SevenNet-0 (machine-learned potential) gives CoNiCuAl₃ (P3m1) a bulk modulus of 152 GPa.

HSE06 hybrid DFT gives SrYRu2Si2 (P4mm) (on the lattice of LaYRu2Si2) a density of states within about 0.2 eV of the Fermi level of 0.543 states/eV per atom.

DFT-LDA predicts that Cd₆HgSe₃Te₄ (R3m) (remark: doubtful: it includes the strain energy of another functional's geometry) has a formation energy of -0.37 eV per atom.

SevenNet-l3i5 (machine-learned potential) gives Cu₂ZnSnS₂Se₂ (C2) a volume of 22.1 Å³ per atom.

HSE06 hybrid DFT gives CaYB₂O₆ (R3̄) (on the lattice of BaYB2O6) a theoretical band gap of 0.00 eV.

GGA-PBEsol gives ordered K₁.₅Na₀.₅HOCl (Pm) a highest zone-centre vibration of the computed cell of 3650 cm⁻¹ and an energy of mixing from K2HOCl and Na2HOCl in the P21/m structure of 10.35 meV/atom.

HSE06 hybrid DFT gives LaPdGaZn (R3m) (remark: doubtful: it includes the strain energy of another functional's geometry) a formation energy of -0.69 eV per atom.

DFT-LDA gives FeSn (Cmmm) a magnetic moment of 1.06 μB per atom.

MS2 gives Mo₂Al (P3̄m1) a formation energy of -0.16 eV per atom.

rigid-ion Morse (force field) predicts that θ-Al₂O₃ (C2/m) (+1.6% uniaxial strain along [100]) has a volume of 9.0 Å³ per atom. Measurements on unstrained Al2O3 (C2/m) find a volume of 9.37 Å³/atom (diffraction).

DFT-LDA gives Sn₂GePb₅ (P3m1) a theoretical band gap of 0.00 eV.

GGA-PBEsol gives Cs₂KInBr₄ (P2/m) a mean electronic relative permittivity of 3.241 and a long-wavelength refractive index (mean over directions) of 1.800.